With DFT-PBEsol, we obtain for InNaSe$_{2}$ (space group #166) an a-axis lattice constant of 3.970 Å, a c-axis length of 20.91 Å, a ρ of 5.161 g cm⁻³, an average distance from each atom to its closest neighbor of 2.822 Å, a shortest Na–neighbor distance in the first coordination shell of 3.008 Å and a longest Na–X distance (X = first-shell neighbor) of 3.008 Å. As measured, InNaSe2 (R-3m) has a = 3.972, c = 20.89 Å (diffraction).

Calculations on TlYTe$_{2}$ (space group #166) with DFT-PBEsol yield an a-axis lattice constant of 4.361 Å, a c-axis length of 24.01 Å, a ρ of 6.909 g cm⁻³ and an average distance from each atom to its closest neighbor of 3.144 Å. Experiment gives TlYTe2 (R-3m) a = 4.47, c = 24.32 Å (α-NaFeO2 type) and a density of 6.49 g/cm³ (α-NaFeO2 type, X-ray density).